First-principles data

crystal & symmetry & system & theory & remark & magnetic moment [μB/atom] & expt. \\
\hline
Mg2MnSe3 & Imm2 & at 2 GPa & PBEsol & - & 0.83 & - \\
intermetallic Ni$_5$Pd & P4/mmm & ferromagnetic order & PBEsol & - & 0.57 & - \\
chromium gallium carbide Cr$_3$GaC$_2$ & P6$_3$/mmc & uniaxial ε_[11$\bar{2}$0] = +1%, ε$_⊥$ = 0 & HSEsol & - & 1.03 & - \\
intermetallic Au$_2$Mn & I4/mmm & - & LDA (VWN) & - & 1.33 & saturation moment per atom = 1.16 μB (in a saturating field, field-induced ferromagnetic state, above 20 kOe) \\
manganese boride MnB & Cmcm & -0.8% (010) biaxial strain & HISS & - & 1.34 & unstrained MnB (Cmcm): saturation moment per atom = 0.77 μB (10 K, vibrating-sample magnetometry) \\
intermetallic EuMgBi$_2$ & I4/mmm & - & HSE06 & - & 1.75 & - \\
intermetallic Y$_2$TiAu$_6$ & P6/mmm & - & mBEEF & - & 0.19 & - \\
uranium antimonide USb$_2$ & P4/nmm & +1.5% axial strain in the [100] direction & LDA & - & 0.00 & - \\
intermetallic Ca$_4$Co$_3$Ir$_3$Pb$_2$ & R$\bar{3}$m & +3% (0001) biaxial strain & TASK & - & 0.38 & - \\
potassium nickel lead oxide K$_2$NiPbO$_4$ & P2/m & ferromagnetic order & r²SCAN & - & 0.25 & - \\
uranium platinum germanide UPt$_2$Ge$_2$ & P4/nmm & - & LDA & - & 0.41 & - \\
USb & Fm-3m & - & PBEsol & - & 1.31 & - \\
CdCoF5 & Immm & spins ferromagnetic & LDA & - & 0.56 & - \\
intermetallic MnFe$_9$CoPt & P4mm & - & BEEF-vdW & - & 2.38 & - \\
mawsonite (SnFe$_2$Cu$_6$S$_8$) & - & - & TM & not the ground state & 0.36 & - \\
Mn$_3$CdSe$_2$Te$_2$ & R3m & at a pressure of 2 GPa & r²SCAN & not the ground state & 1.87 & - \\